How well do first-principles methods describe Rb2Co2O3 (Pnma)?

Volume: calculated: r2SCAN+U 20.39 Å³/atom | experiment: 20.31 Å³/atom (diffraction)